Formula  Space group  Case  Method  Remark  Volume [Å³/atom]  expt.
tetragonal W2IrCo  I4/mmm  -  HSE12s  -  13.8  -
rhombohedral IrNi2Ge4  R-3m  -  LDA  -  14.8  -
orthorhombic Y2PdGe  Amm2  -  vdW-DF  -  23.9  -
monoclinic AgBSe2  C2/m  -  PET-MAD-S 1.6 (machine-learned potential)  -  20.8  -
HfTiNS  P63mc  -  mBEEF  -  13.2  -
orthorhombic V6Mo3Al2Zn  Immm  -  r²SCAN  -  14.1  -
tetragonal ZrV2NbN4  P4/mmm  -  SevenNet-0 (machine-learned potential)  not the ground state  10.4  -
orthorhombic ScNi4Ga  Cmmm  -  LDA  -  12.5  -
monoclinic PbSb2O6  C2/m  -  GGA-PBEsol  -  15.3  PbSb2O6 (P-31m): volume 14.49 Å³/atom (diffraction)
BaPbF4  P4/mmm  -  GGA-PBEsol  -  18.2  -
rhombohedral Sc2S2Se  R-3m  -  r2SCAN+D3(BJ)  -  22.2  -
rhombohedral In4PAs2Sb  R3m  -  LDA  -  28.1  -
Nb2IrPt5  I4/mmm  -1% uniaxial strain along [100]  BEEF-vdW  -  15.9  -
tetragonal Al3PSb2  I-4m2  (110)-plane biaxial strain: +0.5%  PET-OMAD-S+D3(BJ) (machine-learned potential)  -  25.2  -
tetragonal YAu2Si2  I4/mmm  -  TM  -  18.0  -
SrCa3Cl4Br4  Cm  -  optB88-vdW  -  29.2  -
ZrRhNiCu  Pmmm  -  LDA  -  13.4  -
TiAl  P-6m2  -  GGA-PBEsol  -  16.2  -
triclinic NaSr2InI2Br4  P1  at 1 gigapascals  MACE-MPA-0 (machine-learned potential)  -  38.6  -
monoclinic BaSr3Mg2As2P2  Cm  -  GGA-PBEsol  -  28.0  -
tetragonal SrZn2PtGe  I4mm  -  PET-OMat-S (machine-learned potential)  -  20.6  -
orthorhombic Nb2Ru5Ir  Amm2  -  GGA-PBEsol  -  14.3  -
tetragonal LaTiAu2Zn  I-4m2  -  GGA-PBEsol  -  20.6  -
hexagonal Sc6Se5S  P-62m  -  r2SCAN-L  -  20.2  -
rhombohedral CdZnSSe  R3m  -  Stillinger-Weber (force field)  -  23.6  -
tetragonal YAgOSe  P4/nmm  -  HSE  -  18.3  -
orthorhombic BaLuCuSe3  Cmcm  -  WC  -  24.5  -
Cd5Sn3Se8  R-3m  -  PET-OMat-S (machine-learned potential)  -  25.3  -
Ag3Cd  Pm-3m  -  HSE12  -  18.3  -
tetragonal Sc2HfAlC  P4/mmm  -  GGA-PBEsol  -  17.5  -
orthorhombic Ga2STe2  Imm2  -  SCAN+rVV10  -  28.3  -
monoclinic Sn4S2SeTe  Cm  -  r²SCAN  -  28.2  -